compound  space group  system  theory  remark  result  measured
WCr7N8  P3m1, No. 156  -  PBE  -  D(E) averaged from about 0.4 eV below to about 0.4 eV above E_F 0.650 states/eV per atom  -
TaC  R3m, No. 160  -  PET-OMat-S (machine-learned potential)  -  formation energy 0.23 eV per atom  TaC (rock-salt, Fm-3m): formation enthalpy = -144.8 kJ/mol (298 K)
WO3  Pm-3m, No. 221  +3% strain applied along the [111] axis  PBE  -  mean atomic volume 14.1 Å³ per atom  unstrained WO3 (P21/c): volume = 13.22 Å³/atom (diffraction)
Zn3P2  Ia-3, No. 206  (001) in-plane biaxial strain of +2%  PET-MAD-S 1.6+D3(BJ) (machine-learned potential)  -  elastic strain energy 4.748 meV atom⁻¹; average in-plane stress (σ_xx + σ_yy)/2 (tensile > 0) 2.129 GPa  -
HfNbTi2O8  Pm, No. 6  applied [100]–[010] shear of +2.4%  RPBE  -  maximum local spin moment 0.298 μB  -
WC-type VN  -  +1% strain applied along the [1-100] axis  SevenNet-l3i5 (machine-learned potential)  without LO-TO splitting  highest optical phonon frequency at Γ 477 cm⁻¹  -
wurtzite InN  P63mc  -  PET-MAD-S 1.6+D3(BJ) (machine-learned potential)  -  compression modulus 143 GPa  bulk modulus = 139 GPa (wurtzite, X-ray)
La3Ga2Al2Cl  Cm, No. 8  -  PBEsol  -  shortest Cl–neighbor distance in the first coordination shell 2.827 angstrom; longest Cl bond length in the first coordination shell 3.077 angstrom  -
MoS2  -  atomically thin sheet, both in-plane lattice constants changed by +2.4%  HSE06@PBE  -  IP 6.01 eV  -
rock-salt InAs  -  (111) in-plane biaxial strain of +0.8%  r2SCAN  -  calculated energy band gap 0.00 eV  unstrained InAs (zinc blende, F-43m): band gap = 0.36 eV
GeSSe  P3m1, No. 156  -  r2SCAN+D3(BJ)  doubtful: it includes the strain energy of another functional's geometry  formation energy -0.26 eV per atom  -
Ga2Al2N3P  Pmm2, No. 25  -  rev-vdW-DF2  -  mean atomic volume 13.1 Å³ per atom  -
hcp Al  P63/mmc  -  r2SCAN+D3(BJ)  -  compression modulus 93 GPa  Al (Fm-3m): bulk modulus = 72 GPa (approximate value)
LiCu3O2  R-3m, No. 166  -  PBEsol  -  mean atomic volume 12.4 Å³ per atom  -
Sr3MnVO6  R-3c, No. 167  -  r2SCAN  -  total magnetic moment per atom 0.36 Bohr magnetons per atom  -
GaNbO4  I-4m2, No. 119  -  PBEsol  -  lowest zone-center optical phonon frequency (negative if imaginary) 127.9 cm⁻¹  -
TaWMo2Ge4Si4  Imm2  at 20 GPa  LDA  -  D(E) averaged from about 0.4 eV below to about 0.4 eV above E_F 0.266 states/eV per atom  -
NbPtS4  P2/m  -  r2SCAN  doubtful: it includes the strain energy of another functional's geometry  formation energy -0.68 eV per atom  -
ZrOSe  P-4m2, No. 115  -  HSE06@PBE  -  calculated E_g^dir 1.903 eV  -
GdRh4Sn2Ge4  I-42m, No. 121  -  PBE+U  -  total magnetic moment per atom 0.00 Bohr magnetons per atom  -
MgY2O4  I4/mmm, No. 139  -  rSCAN  -  calculated energy band gap 3.61 eV  -
Si2CGe  P3m1  -2.25% uniaxial strain along [0001]  PBE  -  ⟨ε_⊥⟩ 0.949 %  -
Mn6InZnN2  P4/mmm, No. 123  -  SevenNet-0 (machine-learned potential)  -  G_H 49.05 GPa; Young's modulus (Voigt–Reuss–Hill average) 118.8 GPa; elastic stiffness coefficient c11 158.8 GPa; elastic stiffness coefficient c12 32.00 GPa; elastic stiffness coefficient c13 22.13 GPa; elastic stiffness coefficient c33 146.3 GPa  -
Pb3SnTe4  P4/mmm  -1.2% biaxial strain in the (001) plane  PBE  -  electron effective mass m* 0.13 m_e  -
KNaH2S2  Pm  -  PBE  -  mean atomic volume 21.7 Å³ per atom  -
TiReS2Se2  Pm, No. 6  (001) in-plane biaxial strain of -2%  PBE+D3(BJ)  -  unit-cell edge length a 5.713 angstrom; b 3.111 angstrom; unit-cell parameter c 12.39 angstrom; ρ 6.878 g cm⁻³; mean nearest-neighbour distance 2.422 angstrom; shortest Ti–neighbor distance in the first coordination shell 2.365 angstrom  -
Ga3AlP2Sb2  Pmm2  -  AM05  -  calculated E_g^dir 0.280 eV  -
GeTiCSn  R3m, No. 160  -  rVV10  -  ρ 5.175 g cm⁻³; mean nearest-neighbour distance 2.271 angstrom; unit-cell edge length a 3.276 angstrom; unit-cell parameter c 26.02 angstrom; average distance from the Ti site to its 3 nearest neighbors 1.998 angstrom  -
ZnSnN2  Cm, No. 8  -  r2SCAN  -  configurational energy (Pna21 ordering taken as zero) 120.9 meV atom⁻¹  -
MgZnO2  P3m1  +0.5% biaxial strain in the (0001) plane  HSE06@PBE  -  calculated energy band gap 3.45 eV  Mg0.5Zn0.5O (alloy): band gap = 4.5 eV (film, metastable solid solution)
In3AlN4  R3m, No. 160  (10-10) in-plane biaxial strain of -3%  PBEsol  -  unit-cell parameter c 32.75 angstrom; ρ 6.456 g cm⁻³; mean nearest-neighbour distance 2.027 angstrom; shortest N–neighbor distance in the first coordination shell 1.841 angstrom; longest N bond length in the first coordination shell 2.149 angstrom; lattice strain Δd/d_0 of the (10-10) planes 2.817 %  -
Co2HfWO8  Amm2, No. 38  -  PET-OMat-S (machine-learned potential)  not the ground state; without LO-TO splitting  highest optical phonon frequency at Γ 892 cm⁻¹  -